Calculated properties

Within GFN1-xTB (tight binding), Si$_4$C in Cm, no. 8 (+0.5% biaxial strain parallel to (0001)) is found to have a cell volume per atom of 17.5 Å^3/atom.

Mo$_2$SeTe$_3$ in P2$_1$/m, no. 11 was studied in optB88-vdW, where its cell volume per atom equals 26.2 Å^3/atom.

Within PBEsol, monoclinic HfO$_2$ in P2$_1$/c, no. 14 (+3% biaxial strain parallel to (001)) is found to have a cell volume per atom of 11.7 Å^3/atom. Experiment gives unstrained HfO2 (P21/c) a volume of 11.53 Å³/atom (diffraction).

Within GFN1-xTB (tight binding), wurtzite BeSe is found to have a cell volume per atom of 17.0 Å^3/atom.

Within AM05, Nb$_3$Ti$_3$C$_4$Si$_2$ in P3m1, no. 156 is found to have a cell volume per atom of 12.3 Å^3/atom.

Ge$_2$SeTe in P3m1, no. 156 (under uniaxial strain of +1.5% in the [11$\bar{2}$0] direction) was studied in PBEsol, where its cell volume per atom equals 24.0 Å^3/atom.

Al$_2$GaYO$_6$ in R32, no. 155 was studied in PBE, where its cell volume per atom equals 10.0 Å^3/atom.

Within rev-vdW-DF2, hexagonal CaInNH2 in P-6m2 is found to have a cell volume per atom of 20.3 Å^3/atom.

Na$_2$F$_3$ in R$\bar{3}$c, no. 167 was studied in r2SCAN, where its cell volume per atom equals 13.4 Å^3/atom.

SnSi5C6 in Cm was studied in PET-OMAD-S (machine-learned potential), where its cell volume per atom equals 11.2 Å^3/atom.

Within WC, SnGe in P6$_3$/mmc, no. 194 is found to have a cell volume per atom of 24.5 Å^3/atom.

Within SCAN, Cs2SiF6 in Fm-3m is found to have a cell volume per atom of 19.4 Å^3/atom. In the lab, it shows a volume of 19.52 Å³/atom (diffraction).

Within rev-vdW-DF2, SnBr$_2$ in Pnma, no. 62 is found to have a cell volume per atom of 30.5 Å^3/atom.

Mo4Se3S5 in Cm (-2.4% biaxial strain in the (100) plane) was studied in r2SCAN+D3(BJ), where its cell volume per atom equals 18.1 Å^3/atom.

Within MACE-MPA-0 (machine-learned potential), TaLuO$_4$ in Pc, no. 7 is found to have a cell volume per atom of 12.3 Å^3/atom. Experiment gives TaLuO4 (P2/c) a volume of 11.92 Å³/atom (diffraction).

Within PBE, SnHfSr$_2$O$_6$ in P4/mmm, no. 123 (P = 6 GPa) is found to have a cell volume per atom of 13.7 Å^3/atom.

Within r2SCAN, Ag2Cu3NiAl2 in R3m (at 3 GPa) is found to have a cell volume per atom of 13.1 Å^3/atom.

Pb2ZrNbO6 in R3m was studied in PBEsol, where its cell volume per atom equals 13.8 Å^3/atom.

Within PBE+D3(BJ), Li$_2$NaKSe$_2$ in P4mm, no. 99 is found to have a cell volume per atom of 21.4 Å^3/atom.

Al$_2$Cu$_2$Ti$_3$ in I4mm, no. 107 was studied in MACE-MPA-0 (machine-learned potential), where its cell volume per atom equals 14.9 Å^3/atom.

Ti$_3$SrBa$_2$O$_9$ in Amm2, no. 38 was studied in PBEsol, where its cell volume per atom equals 12.4 Å^3/atom.

Within PET-OMat-S (machine-learned potential), Nb$_2$Ta$_2$Si$_3$Ge in Pm, no. 6 (+0.75% biaxial strain parallel to (001)) is found to have a cell volume per atom of 16.5 Å^3/atom.

Within PBE+D3(BJ), ScAuH2F2 in R3m is found to have a cell volume per atom of 13.5 Å^3/atom.

TlBiTeSe in C2/m was studied in PBE, where its cell volume per atom equals 33.3 Å^3/atom.